First-principles data

When SrAu2Al2 (No. 129) is calculated with HSE12s, the average DOS within approximately ±0.2 eV of the Fermi level is 0.379 states/eV per atom.

We ran r2SCAN on CaRuC (No. 129) (at 6 GPa) and found that its dilatation ΔV/V is -9.722 %.

When Bi3GaS3Te3 (No. 6) is calculated with r²SCAN+rVV10, the a is 7.130 angstrom, the lattice parameter b is 4.118 angstrom, the c is 10.63 angstrom, the mass density is 6.551 g/cm3, the average nearest-neighbor distance is 2.678 angstrom and the lattice angle β of the conventional cell is 107.2 °.

When C2H3P (Cmc21) (at 3 GPa) is calculated with HSE06+D3 (remark: without LO-TO splitting), the highest phonon wavenumber at q = 0 (without LO–TO splitting) is 3081 cm⁻¹.

We ran HSEsol on LiN3 (R-3m) and found that its conduction-band effective mass is 1.50 m_e.

When SrScS2 (No. 166) (on the lattice of CaScS2) is calculated with PET-OMAD-S (machine-learned potential), the bulk modulus K is 109 GPa.

We ran TPSS on Pt3Pd2Cu (P-3m1) (at 3 GPa) and found that its calculated band gap Eg is 0.00 eV.

In experiments on C14H12CoN2O10 (P-1) at ambient pressure, the volume is 9.77 Å³/atom (293 K, diffraction). When C14H12CoN2O10 (No. 2) (at 8 GPa) is calculated with rVV10, the volume is 7.4 Å^3/atom.